Calculated properties

Crystal, Space group, System, Theory, Remark, Result, lab value
Ta2NbO6, P42/mnm, -, GGA-PBEsol, -, compression modulus 256 GPa, -
Pt2SnBi, Pmmn, "(100) surface, 8.4 Å film", GGA-PBEsol, doubtful, density of states within about 0.2 eV of the Fermi energy 0.577 states/eV per atom, -
intermetallic Mn3Fe, "P6_3/mmc, No. 194", "(0001)-oriented surface, 11.7 Å film", HSE, -, density of states within about 0.2 eV of the Fermi energy 0.554 states/eV per atom, -
magnesium indium vanadium oxide MgIn2VO6, "R3, No. 146", "neutral vanadium antisite on the Mg site, 40-atom cell", DFT-LDA, -, density of states within about 0.4 eV of the Fermi energy 0.403 states/eV per atom; spin polarization around the Fermi energy 98.69 %; total spin moment m_s of the cell 7 μB; highest spin magnetic moment among all atomic sites 1.613 μB, -
NaZnSO4F, C2/c, "neutral Na vacancy, 32-atom cell, from the pure elements", r2SCAN+D4, -, formation energy 5.7 eV, -
intermetallic TaW2Mo4, "Cm, No. 8", "(010)-oriented surface, 4.7 Å film", r²SCAN, -, WF 3.9 eV, -
YIrZn, P31m, "neutral Y-on-Ir antisite (next to 3 Y and 6 Zn), 27-atom cell", HSE, -, density of states within about 0.4 eV of the Fermi energy 0.489 states/eV per atom, -
ordered Ga0.75Al0.25BN2, "Cm, No. 8", "neutral Ga vacancy (site 1 of 2), 32-atom cell", Hartree-Fock, doubtful, calculated largest energy gap near the Fermi level 8.549 eV, -
ordered Mg0.5Cd0.5Te, "I-42d, No. 122", -, r2SCAN+D3(BJ)+SOC, -, m_h* (harmonic average over directions) 0.308 mₑ, -
ordered Hf0.5Ti0.5TaSe4, "P-1, No. 2", -, PBEsol+DMFT, -, calculated E_gap 0.0 eV, -
ThSi2-type YSi2, I41/amd, "(110) surface, 8.3 Å film", HSE, -, WF 3.9 eV, YSi2 (phase not stated): work function = 3.2 eV (thermionic emission)
intermetallic Co4PdNi, "Amm2, No. 38", "(110)-oriented surface, 6.4 Å film", HSE, "doubtful: the cells may be in different spin or electronic states, so their differences needn't come from the stated change", net magnetization 1.6 μ_B/atom, -
Zn3V2O8, Cmce, "Bi substituting for V, 1 in 4", HSE, -, calculated largest energy gap near the Fermi level 2.747 eV; calculated occupied-unoccupied gap 2.747 eV, "undoped Zn3V2O8 (Cmce): band gap = 2.96 eV (powder, UV-vis absorption edge with integrating sphere)"
Ge2Si2C, Cm, "(010) surface, 3.6 Å film", vdW-DF3-opt1, doubtful: it includes the strain energy of another functional's geometry, specific surface energy 1.0 J/m2, -
Au, Im-3m, "Cr substituting for Au, 12.5% Cr", GGA-PBEsol, -, lattice constant a 3.231 Å; ⟨d⟩ from the doped site to its 8 NNs 2.813 Å; volume change per atom -1.229 %, -
ordered WS1.5Se0.5, "Cm, No. 8", "free-standing 2D crystal, 2 layers", PET-OMat-S+D3(BJ) (machine-learned potential), -, cleaving energy 0.6 J/m2, -
intermetallic Au5Cu3, "P4/mmm, No. 123", "(110)-oriented surface, 10.0 Å film", EAM (force field), -, specific surface energy 1.2 J/m2, -
lithium copper oxide Li5CuO4, "P-1, No. 2", -, r2SCAN-L, doubtful, conduction-band effective mass 1.48 mₑ, -
barium arsenide Ba2As, -, "(100)-cut slab, about 10 Å thick, with Sr for the outermost Ba", optB88-vdW, -, WF 2.3 eV, -
SiO2, "P1, No. 1", "Sn substituting for Si (site 1 of 4), 1 in 16", GGA-PBEsol, -, substitution energy 4.8 eV, -
Mg2CoWO6, R3, "Ag substituting for Mg (site 1 of 2), 1 in 8", r2SCAN+rVV10, "doubtful: the run may have ended in a false, metastable or unconverged electronic or spin state", highest spin magnetic moment among all atomic sites 2.793 μB, -
ordered ZrSe0.5TeS0.5, "Cm, No. 8", -, LAK, doubtful: it includes the strain energy of another functional's geometry, formation energy -1.3 eV/atom, -
calcium lanthanum silver fluoride Ca2LaAgF8, "I4/mmm, No. 139", "Sr substituting for Ca, 1 in 4", r²SCAN, -, lattice constant a 5.630 Å; lattice constant c 11.34 Å; ⟨d⟩ from the doped site to its 8 NNs 2.484 Å; volume change per atom 2.494 %, -
scandium platinum telluride Sc6PtTe2, "P31m, No. 157", "neutral Pt antisite on the Te site, 27-atom cell, from the pure elements", GGA-PBEsol, -, formation energy 0.8 eV, -
Cu2CrSe4, I-42m, "sheet, 3 layers", HISS, -, E_vac − E_VBM 5.7 eV, -
intermetallic TiAu4, "I4/m, No. 87", -, HSE, -, calculated E_gap 0.0 eV, -
scandium indium oxide Sc6In2O, "Fm-3m, No. 225", -, GGA-PBEsol, -, formation energy -1.0 eV/atom, -
Sc2SbBi, Pbcm, "(100) surface, 8.3 Å film", optB88-vdW, -, density of states within about 0.2 eV of the Fermi energy 0.233 states/eV per atom, -
Ca2MgPt4Ge3, C222, "neutral Pt vacancy (site 2 of 3), 30-atom cell, from the pure elements", HSE, doubtful: it includes the strain energy of another functional's geometry, formation energy 1.5 eV, -
Mo2Ru5, R-3m, "(11-20) surface, 5.4 Å film", DFT-LDA, -, WF 4.4 eV, -
ordered Ga0.125Al0.875As0.5Sb0.5, "R3, No. 146", "neutral Al self-interstitial, 32-atom cell, from the pure elements", GGA-PBEsol, -, formation energy 1.7 eV, -
La4Se3SO4, Cm, -, vdW-DF2, doubtful: it includes the strain energy of another functional's geometry, formation energy -2.8 eV/atom, -